{"compound": "cubic ordered Y2Mg0.5Zn0.5Se4", "space_group": "#216", "method": "PBE", "calculated bandgap [eV]": 0.7}
{"compound": "TaMoN2", "space_group": "P3", "system": "Sn substituting for Mo (site 2 of 3), 1 in 9", "method": "r2SCAN+SOC", "mean density of states in a window of roughly ±0.4 eV centred on E_F [states/eV per atom]": 0.449}
{"compound": "orthorhombic indium monobromide (InBr)", "space_group": "#63", "system": "free-standing 2D crystal, 2 layers", "method": "HSE06@PBE", "calculated bandgap [eV]": 1.9, "measured": "bulk InBr (Cmcm): band gap 2.13 eV (single crystal, 2 K, wavelength-modulated absorption)"}
{"compound": "monoclinic ordered Hf0.5Zr0.5S2", "space_group": "#12", "system": "free-standing 2D crystal, 1 layer", "method": "r2SCAN+D3(BJ)", "average nearest-neighbor distance [angstrom]": 2.547, "thickness between the outermost atoms [angstrom]": 2.880, "unit-cell edge length a [angstrom]": 3.658, "length of lattice vector b [angstrom]": 6.334}
{"compound": "(11-20) rhombohedral In4NP3 surface", "space_group": "#160", "system": "6.1 Å film", "method": "PBE", "E_vac − E_CBM [eV]": 4.5}
{"compound": "trigonal NbSn3S6Se2", "space_group": "#164", "system": "point defect I_Se, 1 in 6", "method": "PET-MAD-S 1.6 (machine-learned potential)", "remark": "doubtful: it includes the strain energy of another functional's geometry", "energy of substitution [eV]": 0.1}
{"compound": "monoclinic ordered Na0.5Li0.5Ta0.5Nb0.5O3", "space_group": "#5", "method": "MACE-MPA-0 (machine-learned potential)", "average volume per atom [Å^3/atom]": 14}
{"compound": "Sb2InP3", "space_group": "P-6m2", "system": "(11-20) surface, 4.7 Å film", "method": "MACE-MPA-0 (machine-learned potential)", "surface formation energy [J m-2]": 0.1}